DFT results

Within PBE0, LuCo3B2 (P6/mmm, no. 191) is found to have a volume of 10.7 Å³/atom. When LuCo3B2 (P6/mmm) is measured, the volume is 10.77 Å³/atom (diffraction). Within PBE+D3, Ti2InC (P63/mmc, no. 194) is found to have a volume of 14.6 Å³/atom. Within PBE+U, NiWO4 (P2/c, no. 13) is found to have a volume of 11.2 Å³/atom. Measurements on NiWO4 (P2/c) find a volume of 10.65 Å³/atom (diffraction). Within r²SCAN+D4, cubic UN is found to have a volume of 14.7 Å³/atom. Experiment gives UN (Fm-3m) a volume of 14.56 Å³/atom (diffraction). Within BLYP, rocksalt YN is found to have a volume of 15.2 Å³/atom. Experiment gives it a volume of 14.65 Å³/atom (diffraction). Within HSEsol, Ba4Au3Ge20 (Pm-3n, no. 223) is found to have a volume of 22.9 Å³/atom. Experimentally, Ba4Au3Ge20 (Pm-3n) has a volume of 23.32 Å³/atom (diffraction). YB4 (P4/mbm, no. 127) was studied in rev-vdW-DF2, where its volume equals 10.1 Å³/atom. In experiments on YB4 (P4/mbm), the volume is 10.16 Å³/atom (diffraction). Within HSEsol, rock-salt SnTe (Fm-3m) is found to have a volume of 31.0 Å³/atom. As measured, it has a volume of 31.45 Å³/atom (diffraction). Within DFT-LDA, Ca4GdO(BO3)3 (Cm, no. 8) is found to have a volume of 11.9 Å³/atom. Experimentally, it has a volume of 12.49 Å³/atom (diffraction). chalcanthite (CuSO4·5H2O) was studied in BLYP, where its volume equals 9.7 Å³/atom. In experiments on it, the volume is 8.72 Å³/atom (diffraction). tetragonal Mo2N was studied in rVV10, where its volume equals 12.4 Å³/atom. In experiments on it, the volume is 11.76 Å³/atom (diffraction). Within B3LYP, Tl2Hg3Se4 (C2/c, no. 15) (remark: it relaxed far from the starting structure) is found to have a volume of 36.9 Å³/atom. Experiment gives Tl2Hg3Se4 (C2/c) a volume of 27.26 Å³/atom (293 K, diffraction).